Co2 Fe6 Ni3 Pt1 in Pm was studied in EAM (force field) (remark: without LO-TO splitting), where its maximum zone-center phonon frequency (no LO-TO splitting) equals 293 cm⁻¹.
WMoTe4 in P-6m2 was studied in rev-vdW-DF2, where its lowest q = 0 optical phonon frequency ν_opt (minus sign if imaginary) equals 23.71 cm⁻¹.
Sn4S5Se2Te in Cm (+2.25% biaxial strain in the (001) plane) was studied in LDA, where its cell volume per atom equals 25.6 A^3/atom.
Within PBEsol, corundum-type In2O3 in R-3c (applied [1-100]–[0001] shear of +1.5%) is found to have an effective mass of electrons of 0.15 m_0. When unstrained In2O3 (Ia-3) is measured, the electron mass is 0.3 m_e (crystalline).
Hf1 O8 Ti1 Zr2 in P2 (applied [010]–[001] shear of +0.75%) was studied in r²SCAN, where its strain energy equals 0.115 meV per atom and its τ equals 0.358 GPa.
Within PBE, Mg2 Pt3 Zn1 in R-3m is found to have a lowest q = 0 optical phonon frequency ν_opt (minus sign if imaginary) of -25.17 cm⁻¹.
Within PBEsol, Ge5 N8 Sn1 in F-43m (remark: doubtful: it includes the strain energy of another functional's geometry) is found to have an enthalpy of formation of -0.08 eV/atom.
Within PET-OMat-S (machine-learned potential), CdZnSSe in P3m1 (-2.25% biaxial strain in the (0001) plane) (remark: without LO-TO splitting) is found to have a maximum zone-center phonon frequency (no LO-TO splitting) of 263 cm⁻¹.
Within EAM (force field), Co1 Mo1 Pt1 Ti1 in F-43m (remark: not the ground state) is found to have a longitudinal wave velocity of the polycrystalline aggregate of 4.484 km/s, an aggregate shear-wave velocity VS of 1.921 km/s and an elastic Debye temperature θD of 262.1 K.
C4 Nb2 Ta1 Ti1 in P2/m (under biaxial strain of +1.6% in the (010) plane) was studied in r²SCAN, where its cell parameter a equals 5.522 Å, its b-axis lattice constant equals 3.116 Å, its c lattice constant equals 5.532 Å, its density equals 8.556 g/cm³, its mean distance to the closest neighbouring atom equals 2.224 Å and its smallest first-neighbour distance of tantalum equals 2.221 Å.
Within PBE, C5 Hf2 Nb1 Ti2 in R3m (under biaxial strain of +1.5% in the (0001) plane) is found to have a cell parameter a of 3.231 Å, a c lattice constant of 38.50 Å, a density of 8.670 g/cm³, a mean distance to the closest neighbouring atom of 2.247 Å, a smallest first-neighbour distance of carbon of 2.222 Å and a distance from C to its farthest first-shell neighbor of 2.321 Å.
Within PBE+D3(BJ), VW2MoS8 in P3m1 (at 1 GPa) is found to have a relative change in volume ΔV/V0 of -1.828 %.
Within HSE06@PBE, Bi4 Ge1 Te7 in P-3m1 (P = 3 GPa) (remark: doubtful: the step to a band edge, which was taken from another method's bands, may not hold here) is found to have a calculated energy band gap of 0.48 eV. Measurements on Bi4 Ge1 Te7 (P-3m1) at ambient pressure find a band gap of 0.21 eV (powder, temperature dependence of resistivity in the intrinsic region).
Ag2 Al5 Ir1 Ru1 in Pmm2 was studied in PET-OMat-S (machine-learned potential) (remark: without LO-TO splitting), where its maximum zone-center phonon frequency (no LO-TO splitting) equals 382 cm⁻¹.
NaCdCoF6 in P321 was studied in PBE+U, where its enthalpy of formation equals -2.49 eV/atom.
Re3 Si1 in Pm-3n was studied in PBEsol, where its density of states within about 0.2 eV of the Fermi energy equals 0.869 states/eV per atom.
Within SevenNet-0 (machine-learned potential), Ir1 Nb2 O8 Ru1 in Cmmm (+3% strain along [010], no Poisson relaxation) is found to have a strain energy of 12.01 meV per atom and a σ (uniaxial, tension positive) of 10.57 GPa.
Ga3 In1 S4 in P3m1 was studied in PET-MAD-S 1.6+D3(BJ) (machine-learned potential), where its cell volume per atom equals 22.5 A^3/atom.
Hg2 S3 Se1 Zn2 in P3m1 was studied in PBE0, where its calculated energy band gap equals 1.16 eV.
Within PBEsol, Ge1 N4 Si1 Sn1 in Pm (biaxially strained by -3.6% in the (100) plane, cell otherwise fixed) is found to have an effective mass of electrons of 0.34 m_0.
N2 O1 Si1 Ti1 in Cc (P = 8 GPa) was studied in vdW-DF-C09, where its cell volume per atom equals 11.7 A^3/atom.
Na3 O4 V1 in I-42m (biaxially strained by +2.4% in the (001) plane, cell otherwise fixed) was studied in SevenNet-l3i5 (machine-learned potential), where its strain energy equals 5.043 meV per atom and its average of the two in-plane principal stresses (tension taken as positive) equals 2.053 GPa.
Within LDA, Co4Ni3Cu in Pmmm (at 2 GPa) is found to have a cell parameter a of 3.391 Å, a b-axis lattice constant of 3.502 Å, a c lattice constant of 6.786 Å, a density of 9.795 g/cm³, a mean distance to the closest neighbouring atom of 2.391 Å and a smallest first-neighbour distance of copper of 2.420 Å.
In4GaBSb6 in Cm was studied in PBEsol, where its density of states within about 0.4 eV of the Fermi energy equals 0.114 states/eV per atom.
Pt3 Se8 Ta1 in P2/m (under biaxial strain of +1.2% in the (100) plane) was studied in r²SCAN (remark: doubtful: the average over energy may be far from the value at the Fermi level itself, and can even change the other way), where its density of states within about 0.4 eV of the Fermi energy equals 0.342 states/eV per atom.
Within MACE-MPA-0 (machine-learned potential), Ag6 Al5 Ga1 O12 in P-31m (remark: without LO-TO splitting) is found to have a maximum zone-center phonon frequency (no LO-TO splitting) of 670 cm⁻¹.
O9 S1 W2 in Cmmm was studied in SCAN (remark: doubtful), where its density of states within about 0.4 eV of the Fermi energy equals 0.123 states/eV per atom.
Cd1 La2 O6 Ti1 in Fm-3m was studied in HSEsol, where its calculated energy band gap equals 3.27 eV.
Bi2 Cl1 Sb1 Y2 in P3m1 was studied in r2SCAN+D3(BJ), where its cell volume per atom equals 31.9 A^3/atom.
Ge7Si in P3m1 (+2% biaxial strain in the (0001) plane) was studied in PET-MAD-S 1.6 (machine-learned potential) (remark: without LO-TO splitting), where its maximum zone-center phonon frequency (no LO-TO splitting) equals 383 cm⁻¹.
Nb1 O4 W1 in Cmmm was studied in PBEsol, where its cell volume per atom equals 11.3 A^3/atom.
Within LDA, C1 Ge1 in P3m1 is found to have an effective mass of electrons of 0.43 m_0.